First-principles data

DFT (LDA) predicts that UAu2 in Cmmm (+3% biaxial strain in the (001) plane) (remark: doubtful: the result may have an error that comes from the set-up or the analysis) has a max. atomic spin moment m$_s$ of 2.117 μB. In the lab, unstrained UAu2 (P6/mmm) shows an ordered moment of 1 μB (for U, 2 K, magnetometry and neutron diffraction).
DFT (LDA) predicts that Ba3Mg3CdAu4 in Cm has a density of states within about 0.4 eV of the Fermi energy of 0.534 states/eV per atom.
BEEF-vdW predicts that Pb$_2$V$_3$TiGe$_2$ in P3m1, #156 (remark: doubtful) has a magnetic moment of 0.05 μB per atom.
DFT-PBEsol gives Sn2Cr3Se8 in C2/m a formation energy of -0.41 eV/atom.